We ran DFT (r2SCAN) on eta-Ti3N2 (space group R-3m) (at 15 GPa) and found that its unit-cell edge length a is 2.935 Å, its lattice constant c is 21.11 Å, its density is 5.428 g cm⁻³, its mean NN distance is 2.060 Å, its d_min(N–first shell) is 2.053 Å and its d_max from N to its first coordination shell is 2.087 Å. When L10 VIr (space group P4/mmm, no. 123) is calculated with DFT-PBEsol, the average volume per atom is 13.5 Å^3/atom. As measured, it has a volume of 13.79 Å³/atom (diffraction). When VPd3 (space group Pm-3m) (+2.25% uniaxial strain along [111], other dimensions held) is calculated with hybrid DFT (HSE06) (remark: not the ground state), the calculated band gap is 0.00 eV. We ran MACE-MPA-0 (machine-learned potential) on HfPt7 (space group Fm-3m, no. 225) and found that its average volume per atom is 16.1 Å^3/atom. When IrBiS (space group Pca21, no. 29) is calculated with hybrid DFT (HSE06), the calculated band gap is 1.27 eV. When FrBaF3 (space group R3c) is calculated with hybrid DFT (HSE06), the average volume per atom is 25.7 Å^3/atom. When AgGa3As2Se2 (space group P-4m2, no. 115) (biaxially strained by +1.2% in the (110) plane) is calculated with DFT (r2SCAN) (remark: without LO-TO splitting), the highest Γ-point phonon frequency is 276 1/cm. We ran hybrid DFT (HSE06) on In4N2PAs (space group Cm, no. 8) and found that its calculated band gap is 0.00 eV. We ran r²SCAN+rVV10 on PbO (space group P63mc) and found that its min. optical phonon freq. at Γ (imag. as negative) is 20.29 1/cm. We ran MGGAC on 1T-vanadium(IV) selenide (space group P-3m1, no. 164) (uniaxially strained by +1% along [0001]) and found that its DOS within ~0.2 eV of E_F is 0.514 states/eV per atom, its average Fermi velocity is 1.971 10⁵ m/s, its spin polarisation near the Fermi level is 84.84 % and its largest local magnetic moment (spin contribution) is 1.381 Bohr magnetons. When Zr6Nb (space group R-3, no. 148) is calculated with r²SCAN+SOC, the average volume per atom is 22.4 Å^3/atom. When HfNiGe (space group Pnma, no. 62) is calculated with DFT-PBEsol, the average volume per atom is 14.9 Å^3/atom. When LaPbSbO6 (space group P312, no. 149) (biaxially strained by -1% in the (11-20) plane) is calculated with SCAN, the average volume per atom is 14.7 Å^3/atom. When Ba2AuIn3 (space group Cm, no. 8) (+3% biaxial (001) strain at constant perpendicular cell length) is calculated with DFT (r2SCAN), the min. optical phonon freq. at Γ (imag. as negative) is 22.74 1/cm. We ran DFT (r2SCAN) on RbLiZnF6 (space group P312, no. 149) (uniaxially strained by +0.75% along [0001]) and found that its average volume per atom is 15.5 Å^3/atom. When Sn3S5Se (space group P31m, no. 157) is calculated with r²SCAN+D3(BJ), the average volume per atom is 23.6 Å^3/atom. We ran hybrid DFT (HSE06) on CdRhF6 (space group R-3, no. 148) and found that its net magnetization is 0.12 μB/atom. We ran DFT (r2SCAN) on Sc4Au3Cd (space group R-3m, no. 166) (under 3 GPa) and found that its unit-cell edge length a is 4.780 Å, its lattice constant c is 23.51 Å, its density is 9.460 g cm⁻³, its mean NN distance is 2.864 Å and its mean Cd-site bond distance (CN = 14) is 3.106 Å. When Cd3Zn2S5 (space group R3m, no. 160) is calculated with DFT-PBEsol, the calculated E_g (direct) is 1.162 eV. We ran DFT-PBEsol on In3AsSb2 (space group Pmm2, no. 25) (remark: without LO-TO splitting) and found that its highest Γ-point phonon frequency is 206 1/cm. When TiSi4C5 (space group I-4, no. 82) is calculated with PET-MAD-S 1.6 (machine-learned potential), the formation energy per atom is -0.28 eV/atom. We ran rev-vdW-DF2 on GaAlNAs (space group R3m, no. 160) and found that its DOS within ~0.2 eV of E_F is 0.141 states/eV per atom. We ran MS1 on WAg (space group P4/nmm, no. 129) and found that its formation energy per atom is 0.46 eV/atom. When Zr4C3P (space group Pm-3m) is calculated with DFT-PBEsol, the calculated band gap is 0.00 eV. We ran r²SCAN+rVV10 on Cd2Zn3SSe4 (space group R3m, no. 160) (biaxially strained by -3% in the (11-20) plane) and found that its average volume per atom is 23.3 Å^3/atom. We ran DFT-PBEsol on Sc2Se3 (scandium sesquiselenide) (space group C2/m, no. 12) (remark: doubtful) and found that its mean clamped-ion dielectric constant is 10.59, its mean phonon thermal conductivity κ_ph at a temperature of 300 K is 4.473 W m⁻¹ K⁻¹, its Tr(κ_L)/3 at 300 K with zero isotopic mass variance is 4.547 W m⁻¹ K⁻¹ and its static refractive index n(0) averaged over directions is 3.254. When Ir2InGa (space group P4/mmm, no. 123) is calculated with hybrid DFT (HSE06), the calculated band gap is 0.00 eV. When ScInSe2 (space group P63/mmc, no. 194) (fixed ScInS2 cell) is calculated with hybrid DFT (HSE06), the min. optical phonon freq. at Γ (imag. as negative) is 49.54 1/cm. When SiGe (space group R-3m) (+2% biaxial strain in the (11-20) plane) is calculated with DFT (LDA) (remark: doubtful: the gap is so narrow that the bands may be crossed or inverted), the calculated E_g (direct) is 0.393 eV. When ScIn2N3 (space group P-3m1, no. 164) is calculated with TASK, the harmonic average of the effective mass of holes over crystal directions is 0.376 mₑ. When SnTe (stannous telluride) (space group Pnma, no. 62) (-3% biaxial (100) strain at constant perpendicular cell length) is calculated with DFT (LDA), the DOS within ~0.2 eV of E_F is 0.082 states/eV per atom. When Ta2NbAu (space group P4/mmm) is calculated with DFT (r2SCAN), the density is 15.24 g cm⁻³, the mean NN distance is 2.832 Å, the unit-cell edge length a is 3.372 Å, the lattice constant c is 6.243 Å and the mean Ta-site bond distance (CN = 14) is 3.038 Å.